Computed values

1. face-centered cubic actinium: optB86b-vdW density of states within about 0.2 eV of the Fermi level 1.944 states/eV per atom, shear modulus (Hill average) 14.88 GPa, Young's modulus (Hill average) 37.44 GPa, elastic constant C11 38.54 GPa, elastic constant C12 19.48 GPa, elastic constant C44 20.06 GPa
2. Ga5AlN6 [Cm], +4.5% biaxial strain in the (100) plane: RPBE mean electron effective mass 0.14 m_e
3. Al3NP2 [P3m1], on the lattice of Ga3NP2: B3PW91 theoretical smallest direct gap 1.294 eV
4. orthorhombic SnTiS₄ [Imma], +1.5% equibiaxial strain in (100): PET-OMAD-S (machine-learned potential) energy relative to the unstrained cell 2.600 meV/atom, mean in-plane stress, positive in tension 1.290 GPa
5. trigonal MoSeTe [P3m1], -0.75% equibiaxial strain in (0001): PET-OMat-S+D3(BJ) (machine-learned potential) energy relative to the unstrained cell 1.420 meV/atom, mean in-plane stress, positive in tension -1.412 GPa
6. Cs2LiLaCl6 [P4/mmm], P4/mmm order with 33% unlike pairs: LDA (VWN) (remark: doubtful: it includes the strain energy of another functional's geometry) energy relative to the Fm-3m order 85.43 meV/atom
7. β′-ZnAg [Pm3̄m], +2.25% [110] uniaxial strain: MACE-MPA-0 (machine-learned potential) energy relative to the unstrained cell 1.121 meV/atom, uniaxial stress, positive in tension 1.059 GPa
8. hexagonal SnTa [P6₃/mmc]: DFT-PBE theoretical band gap 0.00 eV
9. trigonal AlIn₅P₂Sb₄ [P3m1]: PET-OMAD-S (machine-learned potential) volume 30.3 Å³/atom
10. orthorhombic ordered Mo₀.₇₅W₀.₂₅S₂ [Pmm2]: GFN1-xTB (tight binding) (remark: doubtful: it relaxed to a cell whose proportions differ from the given one's by over 8%) lowest optical phonon at the zone centre (negative if imaginary) 21.58 cm⁻¹
11. zinc-blende GaSb [F-43m]: DFT-PBEsol density 5.567 g/cm³, mean distance to the nearest neighbour 2.647 Å, lattice constant a 6.113 Å, mean distance from the Ga site to its 4 nearest neighbours 2.647 Å; vs expt.: density 5610 kg/m³ (zincblende, 298 K), a = 6.09 Å (single crystal, 300 K)
12. HfRuCrN3 [I4mm]: PET-OMat-S (machine-learned potential) lowest optical phonon at the zone centre (negative if imaginary) -190.9 cm⁻¹
13. Ag5PS4Cl2 [Amm2]: DFT-PBEsol mean electron effective mass 0.22 m_e
14. B2 RhFe [Pm-3m]: PET-OMat-S (machine-learned potential) volume 13.5 Å³/atom; vs expt.: volume 13.41 Å³/atom (diffraction)
15. orthorhombic ordered Ge₀.₃₇₅Si₀.₆₂₅ [Amm2], -1.6% [010] uniaxial strain: DFT-r2SCAN energy relative to the unstrained cell 2.794 meV/atom, uniaxial stress, positive in tension -2.670 GPa
16. monoclinic Fe₄ScLuO₈ [C2/m]: DFT-PBEsol (remark: not the ground state) density of states within about 0.4 eV of the Fermi level 0.505 states/eV per atom, spin polarisation near the Fermi level -56.30 %, largest spin moment on one atom 3.503 μB
17. Ba2ZrSnO6 [P4/mmm], at 8 GPa: DFT-r2SCAN volume 13.9 Å³/atom
18. MgZnSiGeO6 [R3], +3% biaxial strain in the (0001) plane, other dimensions held: DFT-PBE mean in-plane stress, positive in tension 13.41 GPa
19. Pb2AsTaO6 [Amm2], -2% uniaxial strain along [001]: DFT-PBEsol volume 14.4 Å³/atom
20. orthorhombic TiZrGe₂Si₂ [F222], +1.5% equibiaxial strain in (001): WC density of states within about 0.2 eV of the Fermi level 0.360 states/eV per atom
21. rock-salt ZrN [Fm-3m], +3% biaxial strain in the (001) plane: revPBE+SOC density of states within about 0.2 eV of the Fermi level 0.358 states/eV per atom, mean Fermi velocity 9.471 10⁵ m/s
22. ScTaGa2 [Pmn21]: DFT-PBEsol formation energy -0.40 eV/atom
23. orthorhombic ordered MnGa₀.₅Al₀.₅ [Pmmm], FM: DFT (LDA) density of states within about 0.4 eV of the Fermi level 0.635 states/eV per atom, spin polarisation near the Fermi level -34.28 %, largest spin moment on one atom 2.282 μB
24. orthorhombic ordered Hf₀.₇₅Zr₀.₂₅O₂ [Pmm2], +1.6% equibiaxial strain in (100): DFT-PBEsol theoretical band gap 4.31 eV